Calculated properties

According to r2SCAN+D4, the (10-12) face of TaSc2S6 (space group P-31m, No. 162) has a surface formation energy of 0.19 J/m2.

According to r²SCAN, W5N8 (space group P63/mmc) has a ρ_calc of 11.86 g/cm3, an energy relative to competing phases of 188 meV atom⁻¹, an atomisation energy per atom of 6.37 eV per atom and a DOS at EF of 0.10 per eV per atom.

According to r2SCAN+rVV10, wulfenite (PbMoO4) (space group I41/a) has an atomic volume of 14.7 Å3/atom. When it is measured, the volume is 14.90 Å³/atom (diffraction).

At the r²SCAN level, a neutral O vacancy (VO) in Co3Ni2O8 (space group C2/m, No. 12) (O-rich conditions) shows a defect formation energy of 2.44 eV.

At the r²SCAN level, ZrTi2N3 (space group P-3m1) shows a total magnetic moment per atom of 0.00 μB per atom.

At the HSE06 level, TaCsN2 (space group I-42d, No. 122) shows a computed Eg (direct) of 3.32 eV. Measurements on TaCsN2 (Fd-3m) find a band gap of 2.2 eV (powder, diffuse reflectance).

At the r²SCAN level, the (11-1) face of ZnCu4AgO8 (space group Cm, No. 8) shows a surface formation energy of 0.78 J/m2.

According to r2SCANh, SnAl7Zn7AuP8S8 (space group R3m, No. 160) has a computed band-gap energy of 1.85 eV.

According to r²SCAN, the (100) surface of zinc-blende CdSe (space group F-43m) has a surface formation energy of 0.47 J/m2.

According to r²SCAN, Mg2FeTi3N6 (space group C2/m) has a computed band-gap energy of 0.00 eV.

At the r2SCAN+rVV10 level, Sb11S18 (space group P1, No. 1) shows a bulk elastic modulus of 18 GPa.

According to r²SCAN, Heusler AlMnAu2 has a computed band-gap energy of 0.00 eV.